First-principles data

[HSE06] tetragonal AgNaSe (space group P4/nmm): calculated bandgap energy = 0.91 eV
[r2SCAN] cubic PtCoZrSc (space group F4̄3m): calculated bandgap energy = 0.00 eV
[HSE06] rhombohedral TiPbF₆ (space group R3̄): calculated bandgap energy = 6.00 eV
[r2SCAN] trigonal Ir₃RhB (space group P3m1): calculated bandgap energy = 0.00 eV
[r2SCAN] trigonal Ba₃Ga₃Ge₂TaO₁₄ (space group P321): calculated bandgap energy = 4.17 eV
[HSE06] KBaAs (space group F-43m): calculated bandgap energy = 1.58 eV
[r2SCAN+rVV10] tetragonal Pb₂InSc (space group P4/mmm): calculated bandgap energy = 0.00 eV
[r2SCAN] 2H-TaTe₂: calculated bandgap energy = 0.15 eV; vs experiment: TaTe2 (C2/m): band gap 0 eV (metallic, no gap)
[r2SCAN+rVV10] rhombohedral InTlSe₂ (space group R3̄m): calculated bandgap energy = 0.22 eV; vs experiment: InTlSe2 (I4/mcm): band gap 1.1 eV
[PBEsol] SrPtAl4Si2 (space group P4/mmm): calculated bandgap energy = 0.00 eV
[PBEsol] Pd2BiSb (space group P-6m2): calculated bandgap energy = 0.00 eV
[DD-r2SCANH with spin-orbit coupling] rhombohedral YLiS₂ (space group R3̄m): calculated bandgap energy = 3.41 eV
[r2SCAN] LaHSe (space group P63/mmc): calculated bandgap energy = 2.54 eV
[r2SCAN] tetragonal Cu₂Ba (space group I4₁/amd): calculated bandgap energy = 0.00 eV
[HSE06] hexagonal MoWTe₄ (space group P6̄m2): calculated bandgap energy = 1.10 eV
[HSE06] LiBH4 (space group P42/nmc): calculated bandgap energy = 7.09 eV